Within DFT-LDA, P1 Sb1 Si1 Zn1 (space group Cc, monoclinic) (+1.5% biaxial strain in the (001) plane) is found to have a computed energy gap of 0.65 eV.
Within DFT (PBEsol), ordered Sn$_{0.1}$Ge$_{0.9}$ (space group R3m, rhombohedral) is found to have a density of states within about 0.2 eV of the Fermi energy of 0.047 states/eV per atom.
Within DFT (PBEsol), Ir1 Sb1 Se1 (space group Pmn2$_{1}$, orthorhombic) is found to have an incompressibility of 141 GPa.
Hg8 S6 Se1 Te1 (space group Pm, monoclinic) was studied in DFT-LDA (remark: doubtful: it includes the strain energy of another functional's geometry), where its mixing enthalpy with respect to Pmn21 Hg$_{4}$S$_{3}$Se and Pmn21 Hg$_{4}$S$_{3}$Te equals 1.597 meV atom⁻¹.
Within HISS, AgFeSe2 (space group I-42d) (on the lattice of AgFeS2) is found to have a computed minimum direct energy gap of 2.052 eV and a maximum local spin moment of 3.739 μ_B.
Co1 Pt2 (space group Immm, orthorhombic) was studied in DFT (r2SCAN), where its density of states within about 0.2 eV of the Fermi energy equals 0.709 states/eV per atom, its average Fermi velocity equals 4.455 10⁵ m/s, its DOS spin polarization near E$_{F}$ equals -34.72 % and its maximum local spin moment equals 2.191 μ_B.
B2 N1 Rh2 Sr1 (space group I4/mmm, tetragonal) was studied in hybrid DFT (HSE06), where its volume per atom equals 12.4 Å^3/atom.
Cu1 Sc1 Zr4 (space group P4/mmm, tetragonal) was studied in hybrid DFT (HSE06), where its density of states within about 0.2 eV of the Fermi energy equals 0.955 states/eV per atom.
CdSnO3 (space group P21/m) (-1.5% uniaxial strain along [010]) was studied in DFT (PBEsol) (remark: doubtful), where its static ε$_{r}$ equals 10.3.
Within SevenNet-l3i5 (machine-learned potential), TaAgCu4 (space group F-43m) is found to have a Voigt–Reuss–Hill shear modulus of 41.25 GPa, a Young's modulus (Voigt–Reuss–Hill average) of 114.0 GPa, an elastic tensor component C$_{11}$ of 198.9 GPa, an elastic tensor component C$_{12}$ of 142.9 GPa, an elastic tensor component C$_{44}$ of 53.48 GPa and a Poisson's ratio (Voigt–Reuss–Hill average) of 0.382.
Within PET-OMat-S (machine-learned potential), Hg1 Mg1 Pb2 Te4 (space group P2/m, monoclinic) is found to have a volume per atom of 31.7 Å^3/atom.
MgCu2Al3 (space group P4/mmm) was studied in MACE-MPA-0 (machine-learned potential) (remark: doubtful: it relaxed to a cell whose proportions differ from the given one's by over 8%), where its Voigt–Reuss–Hill shear modulus equals 21.63 GPa, its Young's modulus (Voigt–Reuss–Hill average) equals 59.61 GPa, its elastic tensor component C$_{11}$ equals 95.09 GPa, its elastic tensor component C$_{12}$ equals 67.25 GPa, its elastic tensor component C$_{13}$ equals 77.13 GPa and its elastic tensor component C$_{33}$ equals 107.4 GPa.
Within GFN1-xTB (tight binding), Ge9 Si1 Sn2 (space group P3m1, trigonal) is found to have a volume per atom of 25.3 Å^3/atom.
Within DFT (PBEsol), Ti2MoAl2 (space group Amm2) is found to have a wavenumber of the lowest-lying optical phonon at the Brillouin zone centre (negative if imaginary) of -120.0 cm-1.
Al1 Pd3 Zn2 (space group Cmmm, orthorhombic) (on the lattice of Cu3Zn2Al) was studied in DFT (r2SCAN), where its mean nearest-neighbour distance equals 2.523 Å and its mean distance d$_{avg}$ of the 8 nearest atoms from the Pd site equals 2.538 Å.
Within PET-OMAD-S (machine-learned potential), Ge4 Pb1 Si3 (space group R3m, rhombohedral) is found to have a Voigt–Reuss–Hill shear modulus of 30.01 GPa, a Young's modulus (Voigt–Reuss–Hill average) of 77.84 GPa, an elastic tensor component C$_{11}$ of 107.0 GPa, an elastic tensor component C$_{12}$ of 41.71 GPa, an elastic tensor component C$_{13}$ of 39.35 GPa and an elastic tensor component C$_{33}$ of 120.6 GPa.
Within DFT (PBEsol), Bi1 K3 Te4 (space group I-43m, cubic) is found to have a volume per atom of 36.7 Å^3/atom.
Au2 Ca1 Te2 (space group P-3m1, trigonal) was studied in rev-vdW-DF2, where its Voigt–Reuss–Hill shear modulus equals 13.93 GPa, its Young's modulus (Voigt–Reuss–Hill average) equals 37.22 GPa, its elastic tensor component C$_{11}$ equals 105.0 GPa, its elastic tensor component C$_{12}$ equals 62.07 GPa, its elastic tensor component C$_{13}$ equals 19.40 GPa and its elastic tensor component C$_{33}$ equals 27.80 GPa.
Within hybrid DFT (HSE06), SrGa2S2Se2 (space group Cccm) is found to have a computed energy gap of 3.29 eV.
Within PBEsol0, K6O2S (space group P-31m) is found to have a volume per atom of 29.7 Å^3/atom.
Within RPA@r2SCAN, Cu1 Mg2 Zr1 (space group P4/mmm, tetragonal) (remark: doubtful: it includes the strain energy of another functional's geometry) is found to have a formation energy per atom of 0.01 eV/atom.
Al2 In1 N1 P2 (space group I-4m2, tetragonal) was studied in DFT (PBEsol), where its wavenumber of the lowest-lying optical phonon at the Brillouin zone centre (negative if imaginary) equals 79.03 cm-1.
Within DFT (r2SCAN), B3 P2 Sb1 (space group P3m1, trigonal) (+0.5% biaxial strain in the (0001) plane) (remark: without LO-TO splitting) is found to have a top zone-centre optical mode of 797 cm-1.
Ca1 Co1 O1 S1 (space group Cmc2$_{1}$, orthorhombic) (+4.5% shear strain between [010] and [100]) was studied in r2SCAN+rVV10, where its maximum local spin moment equals 2.240 μ_B, its elastic strain energy equals 4.084 meV atom⁻¹ and its σ$_{shear}$ equals 1.766 GPa. When unstrained Ca1 Co1 O1 S1 (P63mc) is measured, the ordered moment is 2.72 μB (for Co, 8 K, neutron powder diffraction).